Calculated properties

When Rb2PdO2 (Immm) is calculated with MS0, the computed smallest valence-to-conduction band gap at the same k-point is 2.169 eV. We ran HSE06+D3 on a 2D sheet of ZrS2I2 (C2/m) (2 layers) and found that its computed smallest valence-to-conduction band gap at the same k-point is 2.334 eV. When the (110) face of BaCa3Ge2 (Pmc21) (8.6 Å film) is calculated with HISS+SOC, the computed smallest valence-to-conduction band gap at the same k-point is 0.511 eV. We ran DFT (LDA) on the (010) surface of Pb3TeO4I2 (Amm2) (11.4 Å film) and found that its computed smallest valence-to-conduction band gap at the same k-point is 2.005 eV. We ran SCAN on RbNaTlBi (R3m) and found that its computed smallest valence-to-conduction band gap at the same k-point is 0.820 eV. We ran DFT-HSE06 on PbO (P212121) and found that its computed smallest valence-to-conduction band gap at the same k-point is 3.185 eV. As measured, PbO (P4/nmm) has a smallest direct gap of 2.84 eV (300 K, optical absorption). When the (100) surface of BaGeO3 (P212121) (4.6 Å film) is calculated with DFT-PBEsol, the computed smallest valence-to-conduction band gap at the same k-point is 3.986 eV. When the (110) face of LiAlSe2 (I-42d) (8.3 Å film) is calculated with HSEsol, the computed smallest valence-to-conduction band gap at the same k-point is 3.807 eV. As measured, bulk LiAlSe2 (Pna21) has a band gap of 3.6 eV (powder, optical band gap). When the (100) face of AgInS2 (Pmn21) (6.2 Å film) is calculated with DFT-HSE06, the computed smallest valence-to-conduction band gap at the same k-point is 2.223 eV. As measured, bulk AgInS2 (chalcopyrite, I-42d) has a band gap of 1.9 eV (direct, at unspecified low temperature, electroreflectance). When Ti3Pt3Ge2Si (Imm2) is calculated with DFT-HSE06, the computed smallest valence-to-conduction band gap at the same k-point is 1.802 eV and the harmonic average of the effective mass of holes over crystal directions is 0.609 m0. We ran DFT-HSE06 on the (010) surface of Ca2SiS4 (Fddd) (11.9 Å film) and found that its computed smallest valence-to-conduction band gap at the same k-point is 3.683 eV. When the (100) face of Bi2O2Se (C2/c) (12.4 Å film) is calculated with HISS+SOC, the computed smallest valence-to-conduction band gap at the same k-point is 2.269 eV. We ran DFT-PBEsol on the (010) face of PbSnS2 (Pmmn) (11.7 Å film) and found that its computed smallest valence-to-conduction band gap at the same k-point is 0.925 eV. We ran DFT (LDA) on the (010) face of InAl4As2Sb3 (Cm) (8.5 Å film) and found that its computed smallest valence-to-conduction band gap at the same k-point is 1.141 eV. We ran HISS on a 2D sheet of Bi2Te3 (R3m) (3 layers) and found that its computed smallest valence-to-conduction band gap at the same k-point is 1.037 eV and its harmonic average of the effective mass of holes over crystal directions is 1.300 m0. In the lab, bulk Bi2Te3 (R-3m) shows a smallest direct gap of 0.18 eV. When AlSb (P42/mnm) is calculated with DFT-PBEsol, the computed smallest valence-to-conduction band gap at the same k-point is 0.965 eV. When AlSb (phase not stated) is measured, the smallest direct gap is 2.3 eV (0 K, at zone centre).